Calculated properties

- Al3P2As in P3m1, on the lattice of Ga3P2As: r2SCAN softest optical mode frequency at q = 0 (negative if unstable) 82.77 1/cm, direction-averaged optical dielectric constant 7.582
- cubic BTO, -0.8% biaxial strain in the (001) plane: MACE-MPA-0 (machine-learned potential) strain energy 1.654 meV/atom, average in-plane normal stress (+ tensile, − compressive) -2.568 GPa
- rhombohedral potassium niobate, started as R3c: PBEsol mean atomic volume 12.8 A^3/atom; vs experimental value: KNbO3 (P4mm): volume = 12.98 Å³/atom (diffraction)
- In2LuLaO6 in #155: PBEsol softest optical mode frequency at q = 0 (negative if unstable) -166.3 1/cm
- PbZrBa2O6 in #123: PBEsol (remark: doubtful) hole effective mass (harmonic mean over directions) 0.838 m_e
- AlBN2 in R3m, +2% biaxial strain in the (0001) plane: LDA softest optical mode frequency at q = 0 (negative if unstable) 312.1 1/cm
- AlInScN3 in #156: LDA (remark: without LO-TO splitting) top zone-centre optical mode 677 1/cm
- SrKCO3F in #187, +3% biaxial strain in the (11-20) plane, other dimensions held: PBE static dielectric constant 14.6
- In4Se3S in P3m1: LDA hole effective mass (harmonic mean over directions) 0.117 m_e, Hill-averaged shear modulus GH 15.35 GPa, Young's modulus (Voigt–Reuss–Hill average) 39.40 GPa, elastic stiffness coefficient c11 73.47 GPa, elastic stiffness coefficient c12 24.53 GPa
- In2F in #164: PBEsol mean atomic volume 20.3 A^3/atom
- SnCu6Ge in #25, +2% uniaxial strain along [001]: PBE longest Cu–X distance (X = first-shell neighbor) 2.958 Å, average transverse strain -0.753 %
- Ga3P2As in Imm2, on the lattice of In3P2As: PBEsol (remark: doubtful) Hill-averaged shear modulus GH 33.06 GPa, Young's modulus (Voigt–Reuss–Hill average) 65.35 GPa, ν (Hill average) -0.012, polycrystalline longitudinal sound velocity 4.235 km s⁻¹, polycrystalline shear wave velocity 3.012 km s⁻¹, Debye temperature from elastic constants 326.7 K
- Eu4Sc7Ru4 in Fm-3m: PBE+U ΔEf 0.05 eV per atom
- HfZrO4 in P-4m2: HSEsol calculated Eg^dir 5.923 eV
- AuYOTe in #156: PBE ΔEf -1.36 eV per atom
- CoWGe in #189, spins alternating (0001) planes: PBE mass per unit volume 12.87 g/cm³, mean nearest-neighbor separation 2.423 Å
- InSc5N6 in #12: PBE minimum first-shell coordination distance d_min of In 2.326 Å, longest In–X distance (X = first-shell neighbor) 2.345 Å
- NdBa2SbO6 in #148, -1.2% uniaxial strain along [0001]: PBEsol highest spin moment of any atom 2.819 μB, strain energy 1.072 meV/atom, applied uniaxial stress (σ > 0 for tension) -1.728 GPa
- AlGa5P4As2 in #8, -1.5% biaxial strain in the (100) plane: GFN1-xTB (tight binding) strain energy 3.263 meV/atom, average in-plane normal stress (+ tensile, − compressive) -1.560 GPa
- aluminum nitride in #194, started as NiAs type: LDA (VWN) calculated bandgap 4.75 eV; vs experimental value: AlN (phase not stated): band gap = 6.2 eV (extrapolated to 0 K, Varshni fit)
- Pt2CoSi6 in #71, at 2.5 GPa: r2SCAN mean atomic volume 14.5 A^3/atom
- CdHgSr4Ge2 in #166, at 1 GPa: PET-MAD-S 1.6 (machine-learned potential) mean atomic volume 29.3 A^3/atom
- InAlPSb in P3m1: PET-OMat-S (machine-learned potential) bulk modulus K 50 GPa
- KLaSTe in R3m: LDA calculated bandgap 1.49 eV
- CuAu2Ge3 in #164: PBE mass per unit volume 9.937 g/cm³, mean nearest-neighbor separation 2.624 Å, length of lattice vector a 4.011 Å, unit cell dimension c 16.20 Å, ⟨d⟩ from the Ge site to its 6 NNs 2.684 Å
- CdMnO3 in I4/mcm: PBE (remark: doubtful) electron band mass 0.45 m_e
- Zn6MnO8 in Fm-3m: PBE+U highest spin moment of any atom 3.209 μB
- full-Heusler InScNi2: LDA mean atomic volume 14.2 A^3/atom
- Zn3SSe2 in #164, at 3 GPa: LDA mean atomic volume 16.6 A^3/atom
- HgZnS2 in #156, on the lattice of CdHgS2: PBE (remark: doubtful: the gap is so narrow that the bands may be crossed or inverted) calculated bandgap 0.14 eV
- Al2GaInSe6 in #146, +1.12% shear strain between [0001] and [1-100]: PBEsol strain energy 0.220 meV/atom, shear stress component 0.284 GPa
- Al2InN3 in #119: HSE06@PBE calculated Eg^dir 2.914 eV